DFT results

Compound & Symmetry & Case & Method & Remark & Result & lab value \\
\hline
MgSe & Cmc21 & - & DFT-PBEsol & - & bulk elastic modulus 48 GPa & MgSe (Fm-3m): bulk modulus 62.8 GPa (powder, energy-dispersive X-ray diffraction under pressure) \\
Na2BrCl & P4/mmm & - & DFT-PBEsol & - & m_h* (harmonic average over directions) 1.067 m_0; VRH shear modulus G 13.64 GPa; modulus of elasticity (Hill average) 34.39 GPa; frequency of the highest optical mode at Γ in the computed cell 181.5 1/cm; formation energy referenced to the Fm-3m phases of NaCl and NaBr 11.82 meV/atom; Poisson's ratio (Voigt–Reuss–Hill average) 0.261 & - \\
Ge2STe & R3m & (0001)-plane biaxial strain: +1.5%, cell clamped out of plane & DFT (LDA) & - & m_h* (harmonic average over directions) 0.128 m_0; elastic strain energy 4.591 meV/atom; ⟨σ_∥⟩ (tension positive) 2.140 GPa & - \\
Mg2ZnO3 & I4/mmm & - & MS2 & - & m_h* (harmonic average over directions) 0.826 m_0 & - \\
LiBaBi & P63/mmc & on the lattice of LiBaSb & HSE06@PBE & - & computed energy gap 0.93 eV & - \\
WIr2Al & P4/mmm & - & DFT-PBEsol & - & formation energy per atom -0.61 eV per atom & - \\
NaCl-type ScS & - & +0.8% strain applied along the [001] axis & DFT (r2SCAN) & - & in-plane ρ_0 × λ (⊥ c) 8.560 10⁻¹⁶ Ω m²; out-of-plane (c-axis) ρλ product 8.750 10⁻¹⁶ Ω m²; elastic strain energy 0.817 meV/atom; σ (uniaxial, tension positive) 1.826 GPa & - \\
CaZnC2O6 & R-3 & - & rSCAN & - & m_h* (harmonic average over directions) 2.246 m_0 & - \\
fluorite-type CoSi2 & Fm-3m & at a pressure of 2 GPa & DFT-PBEsol & - & lattice parameter along the a axis 5.295 Å; theoretical density 5.151 g/cm^3; mean distance to the closest neighbouring atom 2.293 Å; distance from silicon to the closest atom in its first coordination shell 2.293 Å; longest Si–X distance (X = first-shell neighbor) 2.293 Å; relative volume change -1.002 % & CoSi2 (Fm-3m) at ambient pressure: a = 5.365 Å; CoSi2 (cubic, Fm-3m) at ambient pressure: density 4.94 g/cm³ (theoretical density) \\
C15 CaNi2 & - & - & DFT (r2SCAN) & - & electronic DOS in a window of about ±0.2 eV centered on the Fermi energy 0.879 states/eV per atom & - \\
AlB2-type TiB2 & P6/mmm & at 2.5 GPa & DFT-PBE & - & electronic DOS in a window of about ±0.2 eV centered on the Fermi energy 0.130 states/eV per atom & - \\
Ti4Mo2CN & P-3m1 & - & SevenNet-0 (machine-learned potential) & doubtful: it relaxed to a cell whose proportions differ from the given one's by over 8% & VRH shear modulus G 60.49 GPa; modulus of elasticity (Hill average) 165.4 GPa; c11 324.6 GPa; c12 180.3 GPa; c13 139.0 GPa; c33 304.8 GPa & - \\